revPBE predicts that rock-salt BaS in Fm-3m (+1.5% biaxial strain in the (111) plane) has a V/N of 35 Å3/atom. In the lab, unstrained BaS (Fm-3m) shows a volume of 32.58 Å³/atom (diffraction).